First-principles data

Compound	Space group	Case	Functional	Remark	Result	measured
Ag9InSn2	#187	-1.2% (11-20) biaxial strain	GGA-PBE	-	(11-20) out-of-plane strain 2.159 %	-
sulvanite-type Cu3TaSe4	-	-	r²SCAN	-	unit cell dimension a 5.667 angstrom; crystallographic density D_x 6.274 g/cc; mean nearest-neighbour (NN) spacing 2.445 angstrom; minimum distance from Se to its nearest neighbors 2.442 angstrom; distance from selenium to the furthest atom in its first coordination sphere 2.450 angstrom	a = 5.66 Å (powder, X-ray diffraction)
TaRu2Co	#123	-	WC	-	density of states within about 0.2 eV of the Fermi energy 1.086 states/eV per atom; mean Fermi speed 3.982 10⁵ m/s	-
Al4HfZrC5	R3m	-3% biaxial strain in the (0001) plane	SevenNet-l3i5 (machine-learned potential)	-	E_strain 30.14 meV per atom; mean biaxial stress (tension positive) -13.94 GPa	-
K2Sn2Si2O7	#164	-	GGA-PBE	-	cell volume per atom 16.5 Å³/atom	-
SrTl	#221	-	GGA-PBE	-	density of states within about 0.2 eV of the Fermi energy 0.595 states/eV per atom; mean Fermi speed 7.734 10⁵ m/s; G_VRH 15.45 GPa; VRH Young's modulus 38.49 GPa; second-order elastic constant C11 37.58 GPa; second-order elastic constant C12 18.98 GPa	-
FePtNi2	P-3m1	-	r²SCAN	-	magnetic moment 1.17 Bohr magnetons per atom	-
AlB3N4	#12	-0.5% (001) biaxial strain	rVV10	doubtful: the cell may not be fully relaxed	theoretical direct band gap 2.771 eV	-